Simulation summary

r²SCAN predicts that La2MgSb4 (space group I-4m2) has a crystal density of 6.03 g cm⁻³, a formation energy with respect to competing phases of 37 meV/atom, an energy of cohesion of 3.80 eV/atom and a density of states at the Fermi level of 0.22 per eV per atom.
the learned potential PET-MAD predicts that AcPaO4 (space group R-3m) has a MLIP energy of the lowest competing structure found relative to the crystal (both relaxed with the same MLIP) of 20 meV/atom.
r2SCAN+U fit to orders, mean field gives AgFeO2 (space group Pna21) (transition: Néel) a mean-field Néel temperature T_N from energy mapping of 1088 K.
r²SCAN predicts that KAg2F4 (space group I4/mmm) has a net spin moment of 0.00 μB per atom.
r2SCAN+rVV10 predicts that Li2BeGeO4 (space group Pc) has a crystal density of 3.58 g cm⁻³, a formation energy with respect to competing phases of -13 meV/atom and an energy of cohesion of 5.23 eV/atom.
r2SCAN+U predicts that Li4TiF7 (space group Imm2) has a crystal density of 2.39 g cm⁻³ and a formation energy with respect to competing phases of 27 meV/atom.
r2SCAN+U+rVV10 gives Li2MnAuF8 (space group P-1) (remark: the magnetic order is undecided) a largest atomic magnetic moment of 3.23 μB, a saturation magnetic polarisation J_s of 0.00 T and an energy of the lowest non-ferromagnetic order relative to the ferromagnetic state of 0.0 meV per magnetic atom.
PET-OMat corrected by r2SCAN, by classical dynamics gives M′-type samarium orthotantalate (temperature: 1200) an average coefficient of linear thermal expansion between 300 K and 1200 K from MD simulations using a DFT-corrected machine-learning potential of 9.8 ×10⁻⁶ K⁻¹.
GGA-PBE predicts that Li2Mn3V2Cl12 (space group P312) has a largest atomic magnetic moment of 4.34 μB, a saturation magnetic polarisation J_s of 0.26 T and an energy of the lowest non-ferromagnetic order relative to the ferromagnetic state of -47.8 meV per magnetic atom.
r²SCAN gives NaLuOsH6 (space group F-43m) an E_f of -0.57 eV/atom.
r²SCAN gives NaLaMn2Si2 (space group P4mm) an E_f of -0.39 eV/atom.
r²SCAN gives CaMo6S8 (space group R-3) a volume of 18.6 Å³ per atom.
r²SCAN gives ReIr (space group P4/mmm) an E_f of -0.16 eV/atom.
r2SCAN+U predicts that AgFePdF6 (space group R3) has a net spin moment of 0.33 μB per atom.
r2SCAN+rVV10 gives RbMn4AsS3 (space group I4mm) a net spin moment of 0.00 μB per atom.
r²SCAN predicts that NaAlMo2O8 (space group P-3m1) has an elastic shear modulus of 31.8 GPa and a tensile modulus of 81 GPa.
r²SCAN gives KCuFe2Se4 (space group P2/c) a theoretical band gap of 1.04 eV.
HSEsol predicts that Ba2AgSb (space group Fm-3m) has an E_f of -0.82 eV/atom.
r²SCAN predicts that the (10-11) surface of NiAs-type RhBi (space group P6_3/mmc) has a surface energy of 0.78 J/m^2.
r2SCAN+U predicts that KMnCl4 (space group R-3) has a crystal density of 2.39 g cm⁻³ and a formation energy with respect to competing phases of 32 meV/atom.
GGA-PBE gives Cs5GdO4 (space group Cm) a crystal density of 4.86 g cm⁻³, a formation energy with respect to competing phases of -11 meV/atom and an energy of cohesion of 3.60 eV/atom.
r2SCAN+U gives Ba4CeMn3O12 (space group R-3m) a volume of 14.0 Å³ per atom. As measured, it has a volume of 13.88 Å³/atom (diffraction).
r²SCAN predicts that Nb5Ga3 (space group I4/mcm) has a volume of 16.8 Å³ per atom. In the lab, it shows a volume of 16.78 Å³/atom (diffraction).
r²SCAN predicts that KLi2AuO2 (space group Pnnm) has a net spin moment of 0.00 μB per atom.